DFT results

Q: What does PBEsol give for Sc3AlN4 [I4/mmm] (-0.5% biaxial strain in the (001) plane) (remark: without LO-TO splitting)?
A: The highest zone-center phonon frequency is 587 cm⁻¹.

Task: estimate the r²SCAN result for HfTaC (hafnium tantalum carbide) [No. 156] (remark: without LO-TO splitting).
Answer: highest zone-center phonon frequency 600 cm⁻¹

Q: What does SevenNet-l3i5 (machine-learned potential) give for lithium thiogallate [No. 156] (remark: without LO-TO splitting)?
A: The highest zone-center phonon frequency is 453 cm⁻¹.

Q: What does MACE-MPA-0 (machine-learned potential) give for Ta2NbN3 (tantalum niobium nitride) [No. 174] (remark: without LO-TO splitting)?
A: The highest zone-center phonon frequency is 547 cm⁻¹.

Q: What does PET-OMat-S (machine-learned potential) give for TaNbC2 [R-3m] (at 6 GPa) (remark: without LO-TO splitting)?
A: The highest zone-center phonon frequency is 669 cm⁻¹.

Q: What does PBE+D3 give for antiperovskite lithium oxybromide [No. 221] (remark: without LO-TO splitting)?
A: The highest zone-center phonon frequency is 507 cm⁻¹.

Q: What does PET-OMat-S (machine-learned potential) give for CuCoNi2 [P-6m2] (remark: without LO-TO splitting)?
A: The highest zone-center phonon frequency is 290 cm⁻¹.

Task: estimate the MACE-MPA-0 (machine-learned potential) result for Ga5PAs2Sb2 [No. 8] (remark: without LO-TO splitting).
Answer: highest zone-center phonon frequency 331 cm⁻¹

Q: What does PBE give for cuprite cuprous oxide (+2.4% biaxial strain in the (110) plane) (remark: without LO-TO splitting)?
A: The highest zone-center phonon frequency is 618 cm⁻¹.
Experiment gives unstrained Cu2O (cuprite, Pn-3m) a highest zone-centre phonon of 605 cm⁻¹ (single crystal, infrared reflectance with Kramers-Kronig transformation).

Q: What does SevenNet-l3i5+D3(BJ) (machine-learned potential) give for KLiSbNbO6 [No. 146] (remark: without LO-TO splitting)?
A: The highest zone-center phonon frequency is 843 cm⁻¹.

Task: estimate the MS2 result for Al2PAs [No. 115] (remark: without LO-TO splitting).
Answer: highest zone-center phonon frequency 429 cm⁻¹

Task: estimate the PBE result for potassium lutetium sulfide [No. 166] (remark: without LO-TO splitting).
Answer: highest zone-center phonon frequency 274 cm⁻¹
In the lab, it shows a highest zone-centre phonon of 287 cm⁻¹ (single crystal, 300 K, Raman).

Q: What does PET-OMat-S (machine-learned potential) give for RbRu2O6 (rubidium ruthenium oxide) [No. 227] (remark: without LO-TO splitting)?
A: The highest zone-center phonon frequency is 622 cm⁻¹.

Q: What does MACE-MPA-0 (machine-learned potential) give for Ba2SrZr3O9 (barium strontium zirconium oxide) [No. 123] (remark: without LO-TO splitting)?
A: The highest zone-center phonon frequency is 775 cm⁻¹.

Q: What does EAM (force field) give for the Pt-Ag compound PtAg3 [No. 221] (remark: without LO-TO splitting)?
A: The highest zone-center phonon frequency is 193 cm⁻¹.

Q: What does PBEsol give for Al4PAs2Sb [No. 25] (remark: without LO-TO splitting)?
A: The highest zone-center phonon frequency is 413 cm⁻¹.

Q: What does PET-OMAD-S (machine-learned potential) give for a freestanding sheet of WMoS4 (tungsten molybdenum sulfide) (+1% biaxial strain in its plane) (remark: without LO-TO splitting)?
A: The highest zone-center phonon frequency is 446 cm⁻¹.

Task: estimate the MACE-MPA-0 (machine-learned potential) result for HfGe2SiO8 [No. 12] (remark: without LO-TO splitting).
Answer: highest zone-center phonon frequency 812 cm⁻¹

Q: What does PET-OMAD-S (machine-learned potential) give for the Li-Ga compound LiGa2 [No. 225] (on the lattice of AuGa2) (remark: without LO-TO splitting)?
A: The highest zone-center phonon frequency is 357 cm⁻¹.

Task: estimate the optB88-vdW result for HgZnSe2 [P3m1] (remark: without LO-TO splitting).
Answer: highest zone-center phonon frequency 215 cm⁻¹

Q: What does PBE give for Na2O [Fm-3m] (-2.4% uniaxial strain along [111]) (remark: without LO-TO splitting)?
A: The highest zone-center phonon frequency is 299 cm⁻¹.

Task: estimate the MACE-MPA-0 (machine-learned potential) result for a freestanding sheet of Pd5AlI2 (palladium aluminum iodide) (+1.5% uniaxial strain in its plane, at right angles to a shortest lattice vector, other dimensions held) (remark: without LO-TO splitting).
Answer: highest zone-center phonon frequency 245 cm⁻¹

Q: What does PET-OMat-S (machine-learned potential) give for FeNi3S8 (iron nickel sulfide) [No. 148] (remark: without LO-TO splitting)?
A: The highest zone-center phonon frequency is 409 cm⁻¹.

Q: What does PET-OMat-S (machine-learned potential) give for half-Heusler yttrium platinum antimonide (remark: without LO-TO splitting)?
A: The highest zone-center phonon frequency is 175 cm⁻¹.